| compound | space group | functional | result | measured |
|---|---|---|---|---|
| La3Ni | Pnma | revTPSS | a-axis length 7.079 Å; b-axis length 10.069 Å; length of lattice vector c 6.503 Å | - |
| orthorhombic LiEuPSe4 | Ama2 | r2SCANh | a-axis length 9.823 Å; b-axis length 9.939 Å; length of lattice vector c 7.507 Å | a = 10.559, b = 10.415, c = 6.492 Å (crystal structure refinement, on the paper's own axes) |
| hexagonal CuSe | - | SCAN | a-axis length 3.971 Å; length of lattice vector c 17.312 Å | a = 3.94, c = 17.26 Å (hexagonal) |
| SrBi2Nb2O9 | Cmc21 | rVV10 | a-axis length 25.167 Å; b-axis length 5.614 Å; length of lattice vector c 5.629 Å | a = 25, b = 5.506, c = 5.506 Å (diffraction, on the paper's own axes) |
| cubic perovskite RbMnF3 | - | r2SCAN+D4 | a-axis length 4.226 Å | a = 4.25 Å (cubic, X-ray diffraction) |
| orthorhombic La2ZrS5 | Pnma | r2SCAN0 | a-axis length 11.587 Å; b-axis length 8.200 Å; length of lattice vector c 7.429 Å | a = 11.478, b = 8.201, c = 7.38 Å (100 K, diffraction, on the paper's own axes) |
| monoclinic NaV2O4 | C2/c | DFT (LDA) | a-axis length 11.716 Å; b-axis length 5.502 Å; length of lattice vector c 4.793 Å; angle between the a and c axes 105.99 degrees | - |
| calcite-type FeCO3 | - | revPBE | a-axis length 4.762 Å; length of lattice vector c 15.821 Å | a = 4.689, c = 15.373 Å (siderite, calcite type) |
| RbCaF3 | Pm-3m | r2SCAN+rVV10 | a-axis length 4.426 Å | a = 4.452 Å |
| rhombohedral Na3Li(SO4)2·6H2O | R3c | RPBE | a-axis length 8.772 Å; length of lattice vector c 31.540 Å | a = 8.44, c = 30.19 Å |
| SnP2S6 | R3 | HSEsol | a-axis length 5.986 Å; length of lattice vector c 20.150 Å | a = 5.999, c = 19.424 Å (layered rhombohedral R3, hexagonal setting) |
| L12 FePd3 | Pm-3m | DFT-PBEsol | a-axis length 3.827 Å | a = 3.852 Å (AuCu3 type, 296 K, partially ordered, 12% Pd on Fe sites, neutron powder diffraction) |
| KBiSe2 | R-3m | DFT-PBE | a-axis length 4.319 Å; length of lattice vector c 23.302 Å | a = 4.264, c = 23.029 Å (298 K, synchrotron powder diffraction) |
| orthorhombic TiOBr | Pmmn | rVV10 | a-axis length 3.401 Å; b-axis length 4.050 Å; length of lattice vector c 7.979 Å | a = 3.485 Å (short in-plane axis, on the paper's own axes) |
| orthorhombic NaIn(TeO3)2 | Pbca | revPBE+D3 | a-axis length 8.157 Å; b-axis length 13.672 Å; length of lattice vector c 10.794 Å | a = 8.265, b = 13.568, c = 10.673 Å (298 K, diffraction, on the paper's own axes) |
| Ga4SnSe7 | Pc | OFR2 | a-axis length 7.570 Å; b-axis length 6.664 Å; length of lattice vector c 13.013 Å; angle between the a and c axes 106.87 degrees | a = 7.577, b = 6.666, c = 13.023 Å (293 K, X-ray diffraction, on the paper's own axes) |